DFT results

* AgI (P6$_3$mc, #186), neutral iodine monovacancy (VI) (site 2 of 2), 32-atom host supercell, I-rich regime: DFT (PBEsol) (remark: doubtful: it includes the strain energy of another functional's geometry) defect formation energy 2.80 eV
* AlNi$_3$Te$_4$ (I$\bar{4}$2m, #121): BEEF-vdW energy of formation -0.14 eV per atom
* Sn$_4$Pb$_2$S$_3$Se$_3$ (P2/m, #10): r2SCAN meta-GGA energy of formation -0.49 eV per atom
* La$_5$As$_4$Bi (11$\bar{2}$0) (R$\bar{3}$m, #166), 8.7 Å thick layer: DFT (PBEsol) density of states within about 0.2 eV of the Fermi level 0.201 states/eV per atom
* inverse Heusler CoFe$_2$Ge, ruthenium dopant on a germanium site (RuGe), 1/8 substitution: r2SCAN+rVV10 density of states within about 0.4 eV of the Fermi level 0.623 states/eV per atom, spin polarisation near the Fermi level -31.79 %, largest spin moment on one atom 2.874 μB
* TiS$_2$ (I4$_1$/amd, #141): HSE12s calculated gap between filled and empty levels 0.047 eV
* Hf3Pd4Ge2Si2 (C2/m), Zr substituting for Hf (13-fold site), 1 in 9: DFT (PBEsol) density of states within about 0.4 eV of the Fermi level 0.332 states/eV per atom
* Mo$_8$Nb (I4/mmm, #139): r2SCAN meta-GGA density of states within about 0.2 eV of the Fermi level 0.501 states/eV per atom
* Pt$_2$CoGe$_4$ (110) (C2/m, #12), 9.5 Å thick layer: HSE06 hybrid DFT density of states within about 0.2 eV of the Fermi level 0.245 states/eV per atom
* WTi7Si5Ge3 (Pm), neutral Si vacancy (site 2 of 5), 32-atom cell, from the pure elements: OFR2 (remark: doubtful: it includes the strain energy of another functional's geometry) defect formation energy 1.82 eV
* FeCoPd2 (I4/mmm), (100) surface, 3.7 Å film: PET-OMat-S (machine-learned potential) surface energy 1.74 J/m²
* ZnNi$_2$La$_2$ (100) (Immm, #71), 4.3 Å thick layer: r2SCAN meta-GGA surface energy 0.93 J/m²
* NiFe$_3$ (Pm$\bar{3}$n, #223), platinum dopant on a nickel site (PtNi), doped with 25% platinum: SCAN density of states within about 0.4 eV of the Fermi level 0.619 states/eV per atom, spin polarisation near the Fermi level -55.65 %, net spin moment of the cell 36.36 μB, largest spin moment on one atom 2.853 μB
* ZnCd$_2$Se$_3$ (010) (Imm2, #44), 18.9 Å thick layer: HSE12 calculated smallest direct gap 2.247 eV [observed: bulk ZnCd2Se3 (alloy, P63mc): band gap = 1.99 eV (295 K, photoluminescence)]
* MoTiS$_2$Se$_2$ (P3m1, #156), bromine dopant on a sulfur site (BrS) (next to 3 Ti), 1/8 substitution: r2SCAN meta-GGA (remark: doubtful: it includes the strain energy of another functional's geometry) substitution energy -0.14 eV
* NaBS$_2$ (R$\bar{3}$c, #167), antimony dopant on a sulfur site (SbS) (2-fold site), 1/24 substitution: BLYP net spin moment of the cell 0.999 μB, largest spin moment on one atom 0.277 μB
* CdPb$_3$S$_2$Te$_2$ (Pm, #6), silver dopant on a cadmium site (AgCd), 1/4 substitution: r2SCAN+rVV10 (remark: doubtful) substitution energy 1.18 eV
* Pb$_4$SSe$_2$Te (P2/m, #10), iodine dopant on a tellurium site (ITe), 1/4 substitution: r2SCAN meta-GGA lattice constant a 7.628 Å, lattice constant b 4.466 Å, lattice constant c 7.618 Å, mean distance from the doped site to its 6 nearest neighbours 3.308 Å, change in volume per atom 1.316 %
* Sb$_5$Se$_5$S$_2$ (100) (C2/m, #12), 6.6 Å thick layer: HSE06 hybrid DFT (remark: doubtful) density of states within about 0.2 eV of the Fermi level 0.226 states/eV per atom
* Nb$_2$TaHfC$_4$ (R3m, #160): TM density of states within about 0.2 eV of the Fermi level 0.302 states/eV per atom
* Mn$_2$VNb, slab cut parallel to the (110) plane, t ≈ 10 Å, outermost Mn atoms replaced with Fe: r2SCAN meta-GGA density of states within about 0.2 eV of the Fermi level 0.594 states/eV per atom
* Ni$_2$Fe$_3$Mn (110) (P4mm, #99), 6.0 Å thick layer: HSE12s work function 4.39 eV
* Zn$_5$NbZr$_4$ (P4/mmm, #123): DFT (PBEsol) calculated band gap 0.00 eV
* Al$_2$GaInP$_4$ (100) (I$\bar{4}$2m, #121), 5.6 Å thick layer: DFT (PBEsol) electron affinity 4.21 eV